Calculated properties

tungsten(IV) oxide (WO2) (Fm-3m) by rev-vdW-DF2 -> mean atomic volume 9.8 A^3/atom [measured: WO2 (P21/c): volume 11.09 Å³/atom (diffraction)]
Sn3Si (R3m) by MACE-MPA-0 (machine-learned potential) -> mean atomic volume 31.1 A^3/atom
Ba3Al2Si2 (Immm) by PBEsol -> mean atomic volume 30.3 A^3/atom [measured: volume 29.86 Å³/atom (diffraction)]
BaReO3 (P63/mmc) by PBEsol -> mean atomic volume 14.7 A^3/atom
Pb2TiHfO6 (Amm2) by MACE-MPA-0 (machine-learned potential) -> mean atomic volume 13.9 A^3/atom
ordered Ga0.625Al0.375As0.25Sb0.75 (Pm), under uniaxial strain of +2.4% in the [010] direction by PBEsol -> mean atomic volume 27.6 A^3/atom
LiHTa2O6 (R3) by PBEsol -> mean atomic volume 10.9 A^3/atom
ordered W0.5Mo0.5SeTe (P3m1), at 4.5 gigapascals by LDA -> mean atomic volume 20.0 A^3/atom
KInTe2 (I4/mcm) by PET-MAD-S 1.6 (machine-learned potential) -> mean atomic volume 35.0 A^3/atom [measured: volume 33.78 Å³/atom (296 K, diffraction)]
TiNbN2 (P4/mmm), -0.8% isotropic strain within the (001) plane by PET-OMAD-S (machine-learned potential) -> mean atomic volume 9.8 A^3/atom
AuAgIn3 (C2) by MACE-MPA-0 (machine-learned potential) -> mean atomic volume 23.7 A^3/atom
ordered NbAs0.5P1.5 (Cm) by MACE-MPA-0 (machine-learned potential) -> mean atomic volume 16.4 A^3/atom
Ba2BiTaO6 (C2/m) by MACE-MPA-0 (machine-learned potential) -> mean atomic volume 16.3 A^3/atom
GaBP2 (P-4m2), at 5 gigapascals by PBEsol+D3(BJ) -> mean atomic volume 14.8 A^3/atom
NbTi3O8 (P2/m) by GFN1-xTB (tight binding) -> mean atomic volume 9.5 A^3/atom
europium digermanide (EuGe2) (P6/mmm) by PET-OMat-S (machine-learned potential) -> mean atomic volume 24.3 A^3/atom